Computed values

Within GGA-PBEsol, sodium bismuth titanate (P4mm) is found to have a volume of 12.2 Å³ per atom. CdSn4Se5 (I4/m) was studied in PET-MAD-S 1.6 (machine-learned potential), where its volume equals 26.6 Å³ per atom. Within GGA-PBEsol, rock-salt AgCl (Fm-3m) is found to have a volume of 20.2 Å³ per atom. Experimentally, it has a volume of 21.33 Å³/atom (diffraction). Within r²SCAN, scandium(III) sulfide (Immm) is found to have a volume of 21.6 Å³ per atom. Within OFR2, CuPd2In (Fm-3m) is found to have a volume of 15.0 Å³ per atom. Na2RuI6 (R-3) was studied in r2SCAN+rVV10, where its volume equals 34.6 Å³ per atom. Within r²SCAN, K2SbO3F (I4mm) is found to have a volume of 15.0 Å³ per atom. ordered Cd0.5Zn0.5Al1.5In0.5O4 (Cm) was studied in r²SCAN, where its volume equals 10.9 Å³ per atom. SrWO4 (R-3m) was studied in PBEsol+U, where its volume equals 12.0 Å³ per atom. Nb2RuMo (Pmmm) was studied in r²SCAN, where its volume equals 16.2 Å³ per atom. Within rVV10, nitrogen (C2/c) is found to have a volume of 19.9 Å³ per atom. Within r²SCAN, InB4N4P (R3m) is found to have a volume of 8.7 Å³ per atom.